| Crystal | Symmetry | Case | measured | Functional | Remark | Result |
|---|---|---|---|---|---|---|
| AgVO2(IO3)2 | Pccn, no. 56 | - | - | revPBE | it relaxed far from the starting structure | calculated Eg (direct) 1.39 eV |
| beta-SeCl4 | - | - | formation enthalpy = -183 kJ/mol (298 K) | PET-MAD (a learned potential that was trained on r2SCAN), at its own relaxed structure and not DFT's | - | heat of formation -0.5 eV per atom |
| YB4 | P4/mbm, no. 127 | - | volume = 10.16 Å³/atom (diffraction) | HSE06+D3 | - | volume 10 Å^3/atom |
| orthorhombic TbMnO3 | - | - | - | DFT (PBEsol) | - | frequency of the highest optical mode at Γ with LO–TO splitting 675 1/cm |
| full-Heusler Ni2HfSn | - | - | volume = 15.19 Å³/atom (diffraction) | MS2 | - | volume 15 Å^3/atom |
| rhombohedral B4C | - | - | longitudinal speed of sound = 13.78 km/s (ceramic, hot pressed, 0.8% voids), transverse speed of sound = 8897 m/s (ceramic, ultrasonic), Debye temperature = 1370 K (calorimetric) | BLYP | - | longitudinal elastic wave velocity 13.8 km/s; vT 8.72 km/s; Debye temperature θD 1453 K |
| PbBiO2Cl | Cmcm | - | a = 5.627, b = 12.425, c = 5.575 Å (diffraction, on the paper's own axes) | revTPSS | - | lattice constant a 5.651 Å; b-axis length 12.349 Å; unit-cell parameter c 5.601 Å |
| pseudobrookite MgTi2O5 | - | - | volume = 11.37 Å³/atom (diffraction) | BLYP | - | volume 12 Å^3/atom |
| Mg10Si3O14(OH)4 | Pnn2, no. 34 | - | Mg10Si3O14(OH)4 (superhydrous phase B, Pnnm): bulk modulus = 132.2 GPa (300 K, Birch-Murnaghan fit, pressure derivative fixed at 5.8, in situ X-ray diffraction) | HSEsol | - | compression modulus 157 GPa |
| BiTeCl | P6_3mc, no. 186 | - | formation enthalpy = -165 kJ/mol (give or take 0.023, at 298 K, from vapour pressures) | RPBE | - | heat of formation -0.6 eV per atom |
| monoclinic GeP | C2/m, no. 12 | r2SCAN+rVV10 optimized structure | band gap = 0.9 eV | r2SCAN0 | - | calculated bandgap energy 1.8 eV |
| cubic Laves phase LaAl2 | - | - | - | HSE06 hybrid DFT | - | volume 22 Å^3/atom |
| Bi2Hg3S2Cl8 | C2/m | - | - | r2SCAN+D3 | - | heat of formation -0.9 eV per atom |
| D022 VNi3 | - | - | - | B3LYP | - | net magnetic moment μ 0.0 μB/atom |
| Na2In2GeSe6 | Cc, no. 9 | - | - | AM05 | - | heat of formation -0.7 eV per atom |
| Ta4AlC3 MAX phase | - | - | - | RPBE | - | heat of formation -0.5 eV per atom |
| tetragonal CsAuI3 perovskite | I4/mmm, no. 139 | - | volume = 41.49 Å³/atom (297 K, diffraction) | rev-vdW-DF2 | - | volume 41 Å^3/atom |
| RbClO3 | R3m, no. 160 | - | - | BLYP | it relaxed far from the starting structure; the highest of several in any direction | wavenumber of the LO mode at the zone centre 916 1/cm |
| Heusler Co2VGa | - | - | volume = 12.08 Å³/atom (diffraction) | revPBE | - | volume 12 Å^3/atom |
| Ni2ZrAl | Fm-3m | - | - | r2SCAN meta-GGA | - | cohesive energy (Ec) 5.24 eV per atom |
| Eu3Sb4S9 | Pnma | - | - | RPBE | it relaxed far from the starting structure | local spin moment on Eu 6.77 μ_B |
| zincblende CuI | - | - | band gap = 2.95 eV (sphalerite, 298 K, direct) | r2SCAN0 | - | calculated Eg (direct) 3.63 eV |
| AsSeI | P21/c | - | volume = 30.09 Å³/atom (diffraction) | DFT (PBE) | - | volume 35 Å^3/atom |
| rhombohedral SbI3 | R-3 | - | a = 7.48 Å (BiI3 type) | vdW-DF2 | - | lattice constant a 7.788 Å; unit-cell parameter c 21.465 Å |